Calculated properties

We ran r²SCAN on Cu₂HfCl₄F₂ in Fmmm, orthorhombic and found that its energy of formation is -1.92 eV per atom.
When GdAgAu in Imm2 is calculated with r²SCAN, the largest atomic moment is 7.20 μB, the magnetisation is 1.33 T, the size of the spin polarisation at Fermi level is 3 % and the lead of parallel spins over the best other order is 9.7 meV per magnetic atom.
When Rb2NaCuCl6 in Fm-3m is calculated with HSE06, the calculated band gap is 1.47 eV.
When ScUO₄ in P2/c, monoclinic is calculated with HSE06, the calculated band gap is 3.40 eV.
We ran r²SCANh on K2ZnTiO4 in I-4 and found that its net moment is 0.00 μB per atom.
When Nb2Ir6B in Fm-3m is calculated with r²SCAN, the net moment is 0.00 μB per atom.
We ran r²SCAN on MgNiO₂ in C2/m, monoclinic and found that its energy of formation is -2.08 eV per atom.
We ran r²SCAN+rVV10 on BaSnCl₆ in P6₃/m, hexagonal and found that its density is 3.30 g/cm³, its energy above competing phases is 32 meV/atom and its cohesive energy is 3.54 eV/atom.
We ran r²SCAN on USi2 in I41/amd and found that its energy of formation is -0.41 eV per atom. Experimentally, it has a formation enthalpy of -131 kJ/mol (direct-reaction calorimetry).
When Ca2FeIrO6 in P21/c is calculated with r²SCAN, the volume is 11.3 Å³ per atom.
When Rb2NaGdF6 in I4/m is calculated with r²SCAN, the density is 4.39 g/cm³, the energy above competing phases is 20 meV/atom and the cohesive energy is 4.72 eV/atom.
When RbLiMnO₃ in Cmcm, orthorhombic is calculated with r²SCAN+U, the energy of formation is -1.90 eV per atom.
We ran PBE on Ca₂AuSb in Fm3̄m, cubic and found that its density is 6.21 g/cm³, its energy above competing phases is -16 meV/atom and its cohesive energy is 3.31 eV/atom.
When SrSn₂As₂ in P3̄m1, trigonal is calculated with HSE06, the energy of formation is -0.54 eV per atom.
We ran r²SCAN on Zr₂Pd₃AgIn₂ in R3m, rhombohedral and found that its volume is 18.2 Å³ per atom.
We ran r²SCAN on Na2FeIO6 in P-31c and found that its volume is 12.3 Å³ per atom.
We ran r²SCAN+U on LiSrLaFeO₆ in F4̄3m, cubic and found that its net moment is 0.40 μB per atom.
When 1T-Sc2CCl2 in P-3m1 is calculated with diffusion Monte Carlo on cohesion (with LDA's fixed nodes, against r²SCAN), the correction by diffusion Monte Carlo to the cohesive energy is -0.08 eV per atom.
We ran r²SCAN on CsBe₂H₅ in C2, monoclinic and found that its net moment is 0.00 μB per atom.
We ran HSEsol on strontium fluoroiodide in Pnma, orthorhombic and found that its calculated least direct gap is 5.16 eV, its calculated band gap with spin-orbit coupling is 5.03 eV, its density is 4.74 g/cm³ and its energy above competing phases is 44 meV/atom.
When SrMgSi₂N₄ in P6̄2c, hexagonal is calculated with r²SCAN, the volume is 13.6 Å³ per atom.
We ran r²SCAN on Li₇GaSi in P3m1, trigonal and found that its energy of formation is -0.22 eV per atom.
We ran r²SCAN on Y8Pt7As5 in P4/mmm and found that its energy of formation is -1.42 eV per atom.
We ran r²SCAN on Nb₂Ir₂GaAs in I4̄2d, tetragonal and found that its net moment is 0.00 μB per atom.